First-principles data

O2Si [C2/c], -2.25% uniaxial strain along [100]; HSE06@PBE; calculated band gap 7.65 eV [observed: unstrained O2Si (α-quartz, P3121): band gap = 8.9 eV]
cubic BaO3Ti, -3.6% uniaxial strain along [111], other dimensions held; GW (G0W0 from PBE); calculated band gap 3.00 eV [observed: unstrained BaO3Ti (Pm-3m): band gap = 3.41 eV (thermal gap from high-temperature equilibrium conductivity (above 600 C), conductivity minimum vs PO2)]
Sn3S4Se2 [P-3m1], -1.5% biaxial strain in the (0001) plane; B3LYP; calculated band gap 1.77 eV
CdSe4Zn3 [P-43m]; r2SCAN0; calculated band gap 3.17 eV [observed: CdSe4Zn3 (alloy, F-43m): band gap = 2.46 eV (film, 15 K, photoluminescence)]
SnPbSeTe [Pm]; r2SCAN; calculated band gap 0.00 eV
Al2AsGa2P3 [Pm], at 1.5 GPa; PBE; calculated band gap 1.23 eV
Mo2SeTe3 [P3m1], +0.8% uniaxial strain along [0001]; PBE0; calculated band gap 1.75 eV
BaHf2O6Sr [P4/mmm], at 9 GPa; HSE06@PBE; calculated band gap 5.53 eV